LDA gives PbSiSe3 (R3m, #160) (ε_biax = +0.8% in the (0001) plane) a calculated VBM–CBM gap of 0.00 eV.

EAM (force field) predicts that B2 PdTi (Pm-3m, #221) has a mean atomic volume of 16.8 Å^3/atom. As measured, it has a volume of 16.08 Å³/atom (diffraction).

LDA gives SnSi6C7 (R3m, #160) (ε_biax = +2% in the (11-20) plane) a hole eff. mass (directional harmonic avg.) of 0.572 m_e.

PBE predicts that CaCoNiP2 (I-4m2, #119) (uniaxially strained by +2.4% along [001]) has a net magnetization of 0.18 Bohr magnetons per atom.